Computed values

PET-OMat-S (machine-learned potential) gives ErScAuGa (F-43m) a softest optical mode frequency at q = 0 (negative if unstable) of 36.35 1/cm.

SCAN gives PbVS₃ (No. 221) a volume of 20.0 Å³/atom.

PET-OMat-S (machine-learned potential) predicts that CaGa₂S₄ (No. 66) has a volume of 22.7 Å³/atom. Experiment gives CaGa2S4 (P21/c) a volume of 22.55 Å³/atom (270 K, diffraction).

MS2 predicts that InAlNAs (No. 160) has a calculated energy gap of 0.00 eV.

GGA-PBEsol gives theta-Al₂O₃ (+3% (001) biaxial strain, out-of-plane dimension fixed) a softest optical mode frequency at q = 0 (negative if unstable) of 188.0 1/cm.

DFT-LDA gives CrPdOSe (No. 6) an a of 5.126 angstrom, a b-axis lattice constant of 3.041 angstrom, a lattice parameter c of 7.136 angstrom, a density of 7.779 g/cm3, an avg. NN distance rNN of 2.061 angstrom and a conventional unit cell angle β of 103.5 °.

GGA-PBEsol predicts that HfTiC₂ (No. 187) (remark: without LO-TO splitting) has a highest optical phonon frequency at Γ of 690 1/cm.

DFT-LDA gives BN (No. 194) (+0.5% (0001) biaxial strain) a volume of 8.7 Å³/atom. As measured, unstrained BN (P63/mmc) has a volume of 9.04 Å³/atom (diffraction).

PBE0 predicts that MoW₂O₉ (No. 65) (+1.5% uniaxial strain parallel to [001]) has a calculated minimum direct band gap of 2.756 eV.

GGA-PBEsol predicts that Mg₃Zn₅O₈ (No. 6) has a volume of 11.9 Å³/atom.

SevenNet-0 (machine-learned potential) predicts that Pb₂HfZrO₆ (No. 25) has a softest optical mode frequency at q = 0 (negative if unstable) of -51.71 1/cm.

r2SCAN+rVV10 predicts that SnGeSb₂Te₅ (No. 160) (-2.4% (0001) biaxial strain) has a lattice strain perpendicular to the (0001) planes of 2.464 %.

PET-OMAD-S (machine-learned potential) predicts that cubic Rb₂Se (external pressure of 4 GPa) has a volume of 35.1 Å³/atom. In the lab, Rb2Se (Fm-3m) at ambient pressure shows a volume of 42.97 Å³/atom (diffraction).

GGA-PBE gives KBiTe₂ (No. 166) (+0.8% (0001) biaxial strain) a strain energy of 0.702 meV per atom and an average of the two in-plane principal stresses (tension taken as positive) of 0.367 GPa.

BLYP predicts that CuCr₄AlS₈ (No. 216) has a maximum local spin moment of 3.013 μB. Experimentally, it has an ordered moment of 2.2 μB (for Cr, 2 K, powder neutron diffraction).

GFN1-xTB (tight binding) predicts that SnSi₃ (No. 115) has a volume of 24.1 Å³/atom.

GW (G0W0@PBE) gives hexagonal LiO (No. 194) (+1.6% uniaxial strain parallel to [11-20]) a calculated minimum direct band gap of 5.067 eV. Experimentally, unstrained LiO (P63/mmc) has an optical gap of 3.0 eV (powder, 295 K, UV/Vis diffuse reflectance).

MACE-MPA-0 (machine-learned potential) predicts that Zn3O4 (Fd-3m) (+2.4% biaxial strain in the (111) plane) has a strain energy of 7.597 meV per atom and an average of the two in-plane principal stresses (tension taken as positive) of 4.432 GPa.

GGA-PBEsol predicts that Ba3HfTi2O9 (Pmm2) (+1.6% uniaxial strain along [010]) has a conduction-band effective mass of 0.72 m_0.

GGA-PBEsol predicts that Pb₂SeTe (No. 166) has a calculated minimum direct band gap of 0.564 eV. Experimentally, PbSe0.5Te0.5 (alloy, Fm-3m) has a band gap of 0.3 eV (300 K, optical gap).

PET-MAD-S 1.6 (machine-learned potential) predicts that GeSiCSn (Cm) (+1.5% biaxial strain in the (001) plane) has a strain energy of 4.560 meV per atom and an average of the two in-plane principal stresses (tension taken as positive) of 2.579 GPa.

GGA-PBE gives LiGaS₂ (No. 156) a compression modulus of 38 GPa.

GGA-PBEsol gives Fe₂O₃ (No. 167) a volume of 8.5 Å³/atom. Experiment gives Fe2O3 (C2/c) a volume of 10.07 Å³/atom (293 K, diffraction).

r2SCAN meta-GGA predicts that Sn₂Ge₃Si₇ (No. 156) has a DOS within ~0.4 eV of EF of 0.092 states/eV per atom.

revPBE gives CdHgSSe (No. 160) (-3% (0001) biaxial strain) a volume of 27.5 Å³/atom.

GGA-PBEsol predicts that a nanosheet of GeBiInS₄ (remark: doubtful: the gap is so narrow that the bands may be inverted) has a harmonic average of the effective mass of holes over crystal directions of 0.705 m_0.

PET-OMat-S (machine-learned potential) gives Zr2Ti3 (R-3m) a softest optical mode frequency at q = 0 (negative if unstable) of -98.86 1/cm.

rev-vdW-DF2 gives B₆N₅As (No. 155) (external pressure of 3 GPa) an a of 4.610 angstrom, a lattice parameter c of 18.56 angstrom, a density of 3.059 g/cm3, an avg. NN distance rNN of 1.509 angstrom, a minimum first-shell distance around As of 1.817 angstrom and a distance from As to its farthest first-shell neighbor of 1.817 angstrom.

GGA-PBEsol gives spinel MnCr2S4 (Fd-3m) (remark: not the ground state) a volume of 17.7 Å³/atom. In the lab, it shows a volume of 18.45 Å³/atom (diffraction).

HSE03 gives a sheet of GeCrTe3 an electron affinity χ of 4.42 eV.

HSE06@PBE predicts that B₆N₅P (No. 155) has a calculated energy gap of 2.60 eV.

r2SCAN meta-GGA gives WMoO₆ (No. 129) (external pressure of 5 GPa) an a of 5.263 angstrom, a lattice parameter c of 7.869 angstrom, a density of 5.727 g/cm3, an avg. NN distance rNN of 1.805 angstrom, a minimum first-shell distance around Mo of 1.721 angstrom and a distance from Mo to its farthest first-shell neighbor of 1.878 angstrom.